First-principles data

Formula	Space group	Case	Method	Remark	Result	expt.
Ba₂InBi	No. 38	+2.4% shear, axes [100] and [001]	WC	-	DOS near EF (about ±0.2 eV) 0.527 states/eV per atom; mean Fermi speed 3.665 10⁵ m/s; ΔE vs. the undeformed cell 0.591 meV/atom; shear stress component 0.197 GPa	-
NbMoSe4	P-6m2	-	GFN1-xTB (tight binding)	-	cell volume per atom 18.8 Å3/atom	-
WSe2	-	sheet, +3% biaxial strain in its plane	PET-OMat-S (machine-learned potential)	without LO-TO splitting	ω_max(Γ) 292 cm^-1	-
NbSeTe	No. 186	-	r²SCAN+rVV10	doubtful	DOS near EF (about ±0.4 eV) 0.718 states/eV per atom	-
RuCo₂Si₆	No. 164	P = 20 GPa	PET-OMat-S (machine-learned potential)	-	cell volume per atom 12.4 Å3/atom	-
ordered GeS₀.₅Te₀.₅	No. 6	-	DFT-PBE	-	minimum distance from Te to its nearest neighbors 2.840 angstrom; largest Te–ligand distance in the first coordination shell 3.125 angstrom	-
4H-zinc(II) selenide	-	-	DFT-PBEsol	-	cell volume per atom 22.4 Å3/atom	ZnSe (F-43m): volume = 22.76 Å³/atom (diffraction)
InGaNSb	No. 156	(0001) biaxial strain, ε = +1%	DFT-PBEsol	-	cell volume per atom 21.7 Å3/atom	-
ScAu₂	No. 191	P = 3 GPa	DFT-PBEsol	-	lowest optical phonon frequency at Γ (imaginary shown as negative) 36.05 cm^-1	-
ilmenite-type zinc metagermanate	-	(10-10) biaxial strain, ε = -0.5%	PET-OMAD-S (machine-learned potential)	-	cell volume per atom 9.9 Å3/atom	-
Rb₂AuInI₆	No. 225	-	WC	-	cell volume per atom 39.9 Å3/atom	-
Al3PAs2	Imm2	+1% uniaxial strain along [010]	DFT-PBEsol	-	effective mass of electrons 0.32 mₑ	-
TiTaAg2	P2/m	-	DFT-PBE	-	DOS near EF (about ±0.2 eV) 0.839 states/eV per atom; mean Fermi speed 3.828 10⁵ m/s	-
Ru₃O₄	No. 227	-	DFT-PBEsol	-	magnetization M 0.09 μB/atom	-
PbSi₃	No. 164	-	PET-OMAD-S (machine-learned potential)	-	cell volume per atom 24.3 Å3/atom	-
MnFeCo₃Ni₃	No. 166	-	DFT (LDA)	doubtful: it includes the strain energy of another functional's geometry	ΔEf 0.02 eV atom⁻¹	-
GaAlNP	No. 156	-	MACE-MPA-0 (machine-learned potential)	-	GH 46.59 GPa; polycrystalline Young's modulus (Hill) 120.2 GPa; elastic stiffness constant C11 144.8 GPa; elastic stiffness constant C12 60.82 GPa; elastic stiffness constant C13 63.05 GPa; elastic stiffness constant C33 206.0 GPa	-
ZrSiC₂	No. 186	-	hybrid DFT (HSE06)	-	calculated lowest direct bandgap 1.224 eV	-
L12 TiPt3	Pm-3m	-2.4% biaxial strain in the (001) plane	MACE-MPA-0 (machine-learned potential)	-	ΔE vs. the undeformed cell 22.66 meV/atom; half-trace of the in-plane stress tensor (compression negative) -10.40 GPa	-
NaLaSn₂O₆	No. 123	-	DFT (r2SCAN)	-	effective mass of electrons 0.25 mₑ	-
Nb₅Al₂C₃	No. 166	-	PET-OMAD-S (machine-learned potential)	-	cell volume per atom 13.7 Å3/atom	-
ordered AlSe₀.₇₅S₀.₂₅	No. 156	-	r²SCAN+D3(BJ)	-	calculated density 3.255 g/cm³; mean nearest-neighbour distance 2.407 angstrom; cell length a 3.693 angstrom; length of lattice vector c 32.56 angstrom; average distance from the Al site to its 4 nearest neighbors 2.449 angstrom	-
CsFe₂P₆O₁₈	No. 8	-	PBE+U	-	cell volume per atom 15.8 Å3/atom	-
NaSnNbBiO₆	No. 216	-	MACE-MPA-0 (machine-learned potential)	-	cell volume per atom 15.2 Å3/atom	-